CaZrIr2Al [No. 119], (1 0 0)-oriented surface, 8.4 Å film | MACE-MPA-0 (machine-learned potential) | surface formation energy 1.23 J/m2
InGaS3 [No. 9] | TPSS | electron effective mass m* 0.27 m0
Zr4InGe [No. 124] | GGA-PBEsol | second-order elastic constant C33 209.9 GPa | second-order elastic constant C44 88.60 GPa | Poisson's ratio (Voigt–Reuss–Hill average) 0.258
Sr3Al2Hf3O12 [No. 146], neutral Al vacancy (site 1 of 2), 40-atom cell | DD-RSH-CAM | calculated highest occupied to lowest unoccupied eigenvalue gap 4.373 eV | net spin magnetic moment per cell 3 μ_B | largest local spin magnetic moment μ_spin 0.838 μ_B
tavorite-type FeSO4F [No. 15], substitutional Ni on the Fe site, 1 in 4 | r²SCAN (remark: not the ground state; doubtful: two programs disagree under PBEsol) | net spin magnetic moment per cell 16 μ_B
LaCoC2 [No. 38] | HSE | calculated Eg 0.00 eV
Zr2RuRh [Amm2] | PET-OMAD-S (machine-learned potential) (remark: doubtful: the cell and its end members may not have kept one structure) | excess enthalpy over a mechanical mixture of Cmcm ZrRh and Cmcm ZrRu -9.395 meV per atom
YPd2Sb [P63/mmc] | SevenNet-0 (machine-learned potential) | second-order elastic constant C44 28.27 GPa | Poisson's ratio (Voigt–Reuss–Hill average) 0.388 | polycrystalline longitudinal sound velocity 4.203 km/s | vt (polycrystal) 1.798 km/s | Debye temperature derived from elastic moduli 220.3 K
ordered Ta0.5Nb1.5TiC3 [No. 12], (1 0 0)-oriented surface, 9.3 Å film | r²SCAN | nearest-neighbor distance averaged over all atoms 2.135 Å | slab thickness d between the centres of the outermost atoms 7.779 Å | smallest interatomic separation 2.045 Å
PtAg8 [No. 139], (0 0 1)-oriented surface, 6.0 Å film | GGA-PBEsol | work function φ 4.57 eV
Mg2PbMnO6 [No. 146] | GGA-PBEsol | largest local spin magnetic moment μ_spin 2.489 μ_B
ordered InP0.5As0.5 [No. 8], neutral antisite As on the In sublattice (site 2 of 4), 32-atom cell, from the pure elements | r2SCAN+D3(BJ) | formation energy 2.22 eV
ordered Ca4Sb2.5P0.5 [No. 82], neutral Sb self-interstitial, 28-atom cell, from the pure elements | GGA-PBEsol | formation energy 0.40 eV
Hf5In2 [C2/m], (100) surface, 6.3 Å film | r²SCAN | work function φ 3.47 eV
Y2ScTe2 [No. 127], substitutional Ti on the Y site, 1 in 12 | vdW-DF2 | DOS within ~0.4 eV of EF 1.107 states/eV per atom
ordered Mg0.8Zn0.2Cu [No. 123], (1 1 0)-oriented surface, 6.5 Å film | GGA-PBEsol | surface formation energy 1.14 J/m2
Hf2Ru6C [No. 225], neutral Hf vacancy, 36-atom cell, from the pure elements | r²SCAN | formation energy 6.00 eV
YScVAsO8 [No. 119] | B3LYP (remark: doubtful: it includes the strain energy of another functional's geometry) | excess enthalpy over a mechanical mixture of I-4m2 Y2VAsO8 and I-4m2 Sc2VAsO8 28.48 meV per atom
GdIr2Si2 [No. 139], substitutional Ga on the Si site, 1 in 10 | HSE (remark: not the ground state) | DOS within ~0.4 eV of EF 0.236 states/eV per atom | electron spin polarization in an energy window around EF 4.45 % | net spin magnetic moment per cell 35.48 μ_B | largest local spin magnetic moment μ_spin 7.091 μ_B
CaGa2O4 [No. 227], neutral Ca vacancy, 28-atom cell, from the pure elements | HSE (remark: doubtful: it includes the strain energy of another functional's geometry) | formation energy 9.07 eV
SrRu2BGe2 [No. 123], neutral Sr vacancy, 24-atom cell | PBEsol+DMFT | largest long-lived d-shell local moment in the paramagnetic state 0.032 μ_B | largest unscreened (instantaneous) d-shell local moment 1.436 μ_B
KCuHfS3 [No. 63], substitutional Ti on the Hf site, 1 in 6 | RS-DDH | calculated largest spacing between adjacent energy levels near the Fermi level 1.372 eV | calculated highest occupied to lowest unoccupied eigenvalue gap 1.372 eV; vs experiment: KCuHfS3 (Cmcm): optical gap 1.7 eV (roughly, at an unstated temperature, by diffuse reflectance, on a powder)
CsRbHOCl [No. 8] | r²SCAN | V/N 26.8 Å3/atom
Ag3CuAl3 [No. 107] | HISS | DOS within ~0.2 eV of EF 0.208 states/eV per atom
Sc2RuIn [No. 123] | r²SCAN (remark: doubtful) | average electron speed at the Fermi level 6.038 10⁵ m/s
Pb2SSe [Cm], neutral H interstitial, 36-atom cell | SG4 | calculated largest spacing between adjacent energy levels near the Fermi level 0.259 eV | calculated highest occupied to lowest unoccupied eigenvalue gap 0.000 eV; vs experiment: undoped PbS0.5Se0.5 (alloy, Fm-3m): band gap 0.33 eV (300 K)
Co5Pt2Ni [R3m], Cu substituting for Co (site 3 of 5), 20% Cu | r²SCAN | DOS within ~0.4 eV of EF 0.888 states/eV per atom | electron spin polarization in an energy window around EF -63.56 % | net spin magnetic moment per cell 8.848 μ_B | largest local spin magnetic moment μ_spin 2.088 μ_B
IrCuO4 [No. 109], (1 1 0)-oriented surface, 4.4 Å film | GGA-PBEsol | work function φ 6.94 eV
ZrW2Cr3N6 [No. 149] | MACE-MPA-0 (machine-learned potential) | second-order elastic constant C44 117.4 GPa | ω_max(Γ) of the simulation cell 580.2 1/cm | Poisson's ratio (Voigt–Reuss–Hill average) 0.317 | polycrystalline longitudinal sound velocity 6.883 km/s | vt (polycrystal) 3.561 km/s | Debye temperature derived from elastic moduli 557.4 K
Mg2Pb3S3Se2 [R-3m] | AM05 | mh* (harmonic average over directions) 0.242 m0
ordered CdSe0.125Te0.875 [No. 25] | mBJ | mh* (harmonic average over directions) 0.313 m0 | optical transition energy (median) 5.023 eV
double perovskite Ca2ScOsO6 | r²SCAN (remark: not the ground state) | ΔEf -2.78 eV atom⁻¹